Simulation summary

| Formula | Space group | measured | Method | Computed energy gap [eV] |
|---|---|---|---|---|
| tetragonal Cu2CdSiS4 | I-42m | Cu2CdSiS4 (Pmn21): optical gap = 2.52 eV (at an unstated temperature, by diffuse reflectance spectroscopy) | DFT-HSE06 | 2.37 |
| trigonal Sr2In2S5 | P-3m1 | - | DFT-HSE06 | 1.39 |